Computed values

ordered Si<sub>0.5</sub>Ge<sub>0.25</sub>Sn<sub>0.25</sub> (P-4m2, no. 115), biaxially strained by -1% in the (110) plane by mBJ → calculated band gap 0.74 eV
CSiO4 (I41md), +1.2% uniaxial strain along [110] by DFT-r2SCAN → V/N 9.5 Å³/atom
antifluorite Li<sub>2</sub>S, biaxially strained by +3.6% in the (110) plane by SevenNet-l3i5 (machine-learned potential) → V/N 16.5 Å³/atom; vs experiment: unstrained Li2S (Fm-3m): volume 15.62 Å³/atom (diffraction)
intermetallic Ir<sub>3</sub>Pd (Pm-3m, no. 221) by DFT-r2SCAN → V/N 14.3 Å³/atom
AlBP<sub>2</sub> (C2/m, no. 12), under 4 GPa pressure by rev-vdW-DF2 → V/N 14.1 Å³/atom
TaNbCN (P3m1, no. 156) by DFT-r2SCAN → V/N 11.3 Å³/atom
copper oxide (Cu<sub>2</sub>O) (Pn-3m, no. 224) by DFT-HSE06 → calculated band gap 2.09 eV; vs experiment: band gap 2.16 eV
tantalum vanadium nitride (TaVN<sub>2</sub>) (P-6, no. 174), under 4.5 GPa pressure by DFT-PBE → (V − V<sub>0</sub>)/V<sub>0</sub> -1.525 %
B2 MnZn, biaxially strained by -1.6% in the (001) plane by DFT-PBE → calculated band gap 0.00 eV
BiVAs<sub>2</sub>Br<sub>2</sub> (Pmm2, no. 25) by r2SCAN+rVV10 → net spin moment 0.00 Bohr magnetons per atom
trigonal Te, biaxially strained by +0.75% in the (0001) plane by SevenNet-l3i5+D3(BJ) (machine-learned potential) → lowest zone-centre optic mode frequency (negative when imaginary) 58.29 cm⁻¹
rock-salt AgCl (Fm-3m, no. 225), biaxially strained by +2.4% in the (111) plane by DFT-PBE (remark: without LO-TO splitting) → highest optical phonon frequency at Γ 92 cm⁻¹; vs experiment: unstrained AgCl (Fm-3m): highest zone-centre phonon 119 cm⁻¹ (25 K, far-infrared reflection)